Simulation summary

| compound | space group | system | method | remark | result | measured |
|---|---|---|---|---|---|---|
| Sn$_6$STe$_5$ | P$\bar{3}$m1, #164 | - | LDA | - | mean atomic volume 29 Å^3/atom | - |
| BaZn$_2$Sn | R$\bar{3}$m, #166 | - | rev-vdW-DF2 | - | mean atomic volume 28 Å^3/atom | - |
| CaNiCuSi$_2$ | I$\bar{4}$m2, #119 | - | MACE-MPA-0 (machine-learned potential) | - | enthalpy of formation -0.5 eV/atom | - |
| NbTaMo$_4$ | Cmmm, #65 | - | PET-MAD-S 1.6 (machine-learned potential) | - | Hill-averaged shear modulus G$_H$ 88.97 GPa; modulus of elasticity (Hill average) 228.1 GPa; Poisson's ratio from the Hill-averaged bulk and shear moduli 0.282; speed of sound (longitudinal, polycrystalline) 5.141 km s⁻¹; transverse elastic wave velocity in the polycrystal 2.834 km s⁻¹; Debye temperature from elastic constants 369.9 K | - |
| LaF2Cl | R-3m | - | CHGNet 0.3.0+D3(BJ) (machine-learned potential) | - | softest optical mode frequency at q = 0 (negative if unstable) 52.89 cm^-1 | - |
| orthorhombic-I ZrO$_2$ | Pbca, #61 | - | PBEsol | - | mean atomic volume 11 Å^3/atom | ZrO2 (P21/c): volume = 11.73 Å³/atom (298 K, diffraction) |
| palmierite-type Ba$_3$Nb$_2$O$_8$ | R$\bar{3}$m, #166 | (10$\bar{1}$0) biaxial strain, ε = -1% | DSH | - | calculated smallest direct gap 7.702 eV | - |
| fcc Ag | - | under uniaxial strain of +1% in the [110] direction | r²SCAN | - | mean atomic volume 17 Å^3/atom | unstrained Ag (Fm-3m): volume = 17.06 Å³/atom (diffraction) |
| CaSrC4N4S4 | C2 | - | PBEsol | without LO-TO splitting | highest Γ-point phonon frequency 2050 cm^-1 | - |
| AuPSe$_2$ | P1, #1 | - | HSE06+D3(BJ) | - | calculated VBM–CBM gap 0.0 eV | - |
| HfCd | P4/nmm, #129 | - | PBEsol | doubtful | Fermi-surface average of v$_F$ 4.103 10⁵ m/s | - |
| BaAl$_2$PtAu | I4mm, #107 | - | r²SCAN | - | mean atomic volume 23 Å^3/atom | - |
| NbPdGa | P6$_3$/mmc, #194 | - | PBEsol | - | enthalpy of formation -0.5 eV/atom | - |
| Ti$_2$Cd | P6$_3$/mmc, #194 | - | r²SCAN | - | mean atomic volume 18 Å^3/atom | Ti2Cd (I4/mmm): volume = 18.36 Å³/atom (diffraction) |
| Cu$_2$ZnSnSe$_3$Te | Cm, #8 | biaxially strained by +2.4% in the (001) plane, cell otherwise fixed | HSE06 | doubtful | calculated VBM–CBM gap 0.5 eV | - |
| Si$_4$GePd$_3$ | R3, #146 | - | rMS-RPBEl | - | mean atomic volume 15 Å^3/atom | - |